Calculations on magnesium nickel hydride (Mg2NiH4) (Cmmm) with r2SCAN meta-GGA yield a mean density of states in a window of roughly ±0.4 eV centred on EF of 0.133 states/eV per atom.
Calculations on HfPb4Ge5 (I-4) with LAK yield a formation energy from the elements of 0.27 eV/atom.
Calculations on ZrGeSi2O8 (I-4) ((001) biaxial strain, ε = -0.75%) with GGA-PBEsol yield a unit-cell edge length a of 4.547 Å, a c-axis length of 10.86 Å, a ρ of 5.149 g/cm^3, an avg. NN distance rNN of 1.716 Å, a shortest Ge–neighbor distance in the first coordination shell of 1.903 Å and a maximum distance from Ge to its first-shell neighbors of 1.903 Å.
Calculations on YZrS2 (R-3m) (at a pressure of 9 GPa) with SevenNet-0 (machine-learned potential) (remark: doubtful: it relaxed to a cell whose proportions differ from the given one's by over 8%) yield a cell volume per atom of 18.2 Å³ per atom.
With GGA-PBEsol, we obtain for zinc-blende Si0.5Ge0.5 an incompressibility of 77 GPa.
With AM05, we obtain for CuMnRh2F12 (P-1) (remark: not the ground state; doubtful: it includes the strain energy of another functional's geometry) a formation energy from the elements of -1.71 eV/atom.
Calculations on SnSi5C6 (P3m1) with GGA-PBE (remark: doubtful: it includes the strain energy of another functional's geometry) yield a formation energy from the elements of 0.01 eV/atom.
With r2SCAN meta-GGA, we obtain for La3AlO6 (Cm) a cell volume per atom of 14.5 Å³ per atom.
With optB88-vdW, we obtain for YPb3 (Pm-3m) a mean Fermi velocity ⟨vF⟩ of 5.741 10⁵ m/s, a Voigt–Reuss–Hill shear modulus of 10.19 GPa, an isotropic Young's modulus in the Voigt–Reuss–Hill (VRH) scheme of 28.69 GPa, a single-crystal elastic constant C11 of 57.10 GPa, a single-crystal elastic constant C12 of 49.28 GPa and a single-crystal elastic constant C44 of 18.93 GPa.
Calculations on ordered W0.5Mo0.5Se2 (P-6m2) (uniaxial [0001] strain of -2.25%, laterally clamped) with DFT-LDA yield a calculated min. direct gap of 1.372 eV. When unstrained W0.5Mo0.5Se2 (alloy, P63/mmc) is measured, the smallest direct gap is 1.6 eV (80 K, reflectance).
With PBE0, we obtain for antimony telluride (Sb2Te3) (R-3m) (at a pressure of 4 GPa) a calculated band gap of 0.00 eV. When Sb2Te3 (tetradymite, R-3m) at ambient pressure is measured, the band gap is 0.3 eV (298 K).
Calculations on ordered ScI1.5Br1.5 (R3) with SevenNet-0+D3(BJ) (machine-learned potential) yield a cell volume per atom of 34.4 Å³ per atom.
Calculations on InAl2Sb3 (I-4m2) with DFT-LDA yield a ρ of 4.873 g/cm^3, an avg. NN distance rNN of 2.681 Å, a unit-cell edge length a of 4.415 Å, a c-axis length of 18.67 Å and a ⟨dNN⟩ (Sb site, 4-fold coordination) of 2.702 Å.
With SCAN, we obtain for In2AlAs2Sb (P3m1) (at a pressure of 6 GPa) a cell volume per atom of 25.8 Å³ per atom.
With GGA-PBEsol, we obtain for ordered Hg0.5Cd0.5S (P63mc) a single-crystal elastic constant C44 of 13.71 GPa, a ν_VRH of 0.375, a longitudinal sound speed in the polycrystalline material of 3.650 km s⁻¹, a polycrystalline shear wave velocity of 1.630 km s⁻¹ and a ΘD (elastic) of 186.9 K.
Calculations on NbW5 (Cmmm) (at a pressure of 12 GPa) with rVV10 yield a mean density of states in a window of roughly ±0.2 eV centred on EF of 0.399 states/eV per atom.
With GGA-PBEsol, we obtain for zinc metasilicate (ZnSiO3) (Imm2) ((100) biaxial strain, ε = -1.2%) an electron effective mass of 0.34 m_e.
Calculations on LaPrCl6 (P-6) (+2.4% (0001) biaxial strain, out-of-plane dimension fixed) with GGA-PBEsol yield a maximum site-projected spin moment of 1.918 μ_B, a strain energy of 5.245 meV/atom and a mean in-plane normal stress in the tension-positive convention of 1.464 GPa.
With GGA-PBEsol, we obtain for ordered LiCl0.5Br0.5 (Amm2) a ρ of 2.756 g/cm^3, an avg. NN distance rNN of 2.558 Å, a unit-cell edge length a of 3.596 Å, a b of 3.451 Å, a c-axis length of 12.55 Å and a first-shell ⟨d⟩ at the Li site of 2.857 Å.
Calculations on nickel oxide (NiO) (R-3m) ((11-20) biaxial strain, ε = +2.4%) with WC yield a net spin moment of 0.00 μ_B/atom.
With GGA-PBE, we obtain for alpha-quartz silica (uniaxial strain ∥ [0001]: -1.2%) a unit-cell edge length a of 5.036 Å, a c-axis length of 5.452 Å, a ρ of 2.500 g/cm^3, an avg. NN distance rNN of 1.625 Å, a shortest Si–neighbor distance in the first coordination shell of 1.625 Å and a maximum distance from Si to its first-shell neighbors of 1.628 Å. As measured, unstrained SiO2 (α-quartz, P3121) has a = 4.914, c = 5.406 Å (300 K) and a density of 2.7 g/cm³.
Calculations on B1 lithium bromide with r2SCAN meta-GGA yield a cell volume per atom of 20.3 Å³ per atom. In the lab, it shows a volume of 20.81 Å³/atom (diffraction).
With GFN1-xTB (tight binding), we obtain for wurtzite gallium nitride (P63mc) (uniaxial strain ∥ [0001]: +2%) a cell volume per atom of 13.1 Å³ per atom. When unstrained GaN (P63mc) is measured, the volume is 11.52 Å³/atom (diffraction).
With AM05, we obtain for cubic niobium nitride (using the ZrN cell parameters) a N(EF) of 0.567 states/eV per atom, a Voigt–Reuss–Hill shear modulus of 91.81 GPa, an isotropic Young's modulus in the Voigt–Reuss–Hill (VRH) scheme of 237.0 GPa, a single-crystal elastic constant C11 of 377.1 GPa, a single-crystal elastic constant C12 of 94.73 GPa and a single-crystal elastic constant C44 of 68.35 GPa. Experimentally, unstrained NbN (Fm-3m) has a shear modulus of 165 GPa (Voigt average of elastic constants measured by neutron scattering), a Young's modulus of 400 GPa (sound velocity), a C11 of 608 GPa (295 K, neutron scattering), a C12 of 134 GPa (295 K, neutron scattering) and a C44 of 117 GPa (295 K, neutron scattering).
Calculations on Sb4Ga3AlN8 (P3m1) with PET-OMat-S (machine-learned potential) yield a cell volume per atom of 16.2 Å³ per atom.
Calculations on ordered Si0.75Sn0.25 (Cm) (using the Ga3Sn cell parameters) with GGA-PBE yield a calculated band gap of 0.00 eV.
With r2SCAN meta-GGA, we obtain for Na2Zn2O3 (P43212) ((100) biaxial strain, ε = +1%) a cell volume per atom of 12.8 Å³ per atom. When unstrained Na2Zn2O3 (P21/c) is measured, the volume is 12.91 Å³/atom (diffraction).
With r2SCAN meta-GGA, we obtain for Ti2SiN (R-3m) ((11-20) biaxial strain, ε = +2.25%) a c-axis length of 19.98 Å, a ρ of 4.444 g/cm^3, an avg. NN distance rNN of 2.248 Å, a shortest Si–neighbor distance in the first coordination shell of 2.741 Å, a maximum distance from Si to its first-shell neighbors of 3.021 Å and a strain perpendicular to the (11-20) plane of -1.928 %.
Calculations on lithium hexachloroniobate (LiNbCl6) (R-3) with GGA-PBEsol yield a hole conductivity effective mass (directional harmonic mean) of 1.307 m_e.
Calculations on PbHfO2S (P4/mmm) (at a pressure of 3 GPa) with GGA-PBE yield a cell volume per atom of 17.3 Å³ per atom.
Calculations on scandium nitride (ScN) (F-43m) (using the GaN cell parameters) with GGA-PBEsol (remark: doubtful) yield a hole conductivity effective mass (directional harmonic mean) of 1.352 m_e.
Calculations on PbSnSSe (P4/mmm) with DFT-LDA yield a cell volume per atom of 25.3 Å³ per atom.